1. Sr2HfSnO6 (space group No. 225): r²SCAN computed band gap Eg 4.90 eV
2. ordered W0.5Mo0.5Se2 (space group No. 156): HSE06 computed band gap Eg 0.00 eV; vs measured: W0.5Mo0.5Se2 (monolayer, P63/mmc): optical gap = 1.57 eV (monolayer, 300 K, photoluminescence)
3. tin telluride (space group No. 187): PBE computed band gap Eg 0.00 eV; vs measured: SnTe (phase not stated): band gap = 0.3 eV (4 K, approximate)
4. NaLiFe2F6 (space group Amm2), +2% uniaxial strain along [001]: LDA computed band gap Eg 0.00 eV
5. ordered Sn0.75Ge0.25Te2 (space group No. 10): LDA+SOC computed band gap Eg 0.00 eV
6. ZrOSe (space group No. 216), lattice fixed to that of ZrOS: r²SCAN computed band gap Eg 1.27 eV
7. cesium lead chloride (space group No. 160), +1% biaxial strain parallel to (0001), zero out-of-plane strain: GW (G0W0@PBE) computed band gap Eg 3.29 eV
8. Sr2TiSnO6 (space group No. 87), lattice fixed to that of Sr2HfSnO6: optB88-vdW computed band gap Eg 2.15 eV
9. LuAg2GaO4 (space group No. 2), ordered, space group C2/m: r²SCAN computed band gap Eg 1.41 eV
10. Ag3AsSe3 (space group No. 161): HSE06@PBE computed band gap Eg 1.43 eV
11. ordered Ti0.5Hf0.5O2 (space group No. 65), lattice fixed to that of SnHfO4: GW (G0W0@PBE) computed band gap Eg 3.33 eV; vs measured: Ti0.5Hf0.5O2 (orthorhombic, Pbcn): optical gap = 3.42 eV (nanostructure, nanocrystalline sputtered film, allowed indirect transition, optical transmission)
12. TaSbO5 (space group No. 6): GW (G0W0@PBE) computed band gap Eg 3.00 eV
13. GeBi3SbS7 (space group No. 156), (0001)-plane biaxial strain: -2%: HSE06@PBE computed band gap Eg 1.01 eV
14. rock-salt titanium nitride, uniaxial strain ∥ [001]: +1%: PBEsol computed band gap Eg 0.00 eV; vs measured: unstrained TiN (rock-salt (B1), Fm-3m): band gap = 0 eV (a metal, no gap)
15. ordered ZnS0.75Se0.25 (space group No. 156), +3.6% shear, axes [0001] and [1-100]: HSE06@PBE computed band gap Eg 2.46 eV
16. lithium antimonate (space group No. 148): HSE06 computed band gap Eg 4.69 eV